brucite (Mg(OH)2): theory against experiment

Cohesive energy. Calculations give 4.18 eV/atom with PBE. Measurements give 2005.9 kJ/mol, or 4.1579 eV per atom (298 K).

Formation energy. Calculations give -1.723 eV/atom with PBE. Experiment gives -924.5 kJ/mol, or -1.9164 eV/atom (formation enthalpy, brucite, 298 K, calorimetry), -925 kJ/mol, or -1.92 eV/atom (formation enthalpy, trigonal) and -924.3 kJ/mol, or -1.916 eV per atom (formation enthalpy, at 298 K).

Density. Calculations give 2.27 g/cm³ with PBE. Experiment gives 2.39 g/cm³ (brucite, given as specific gravity).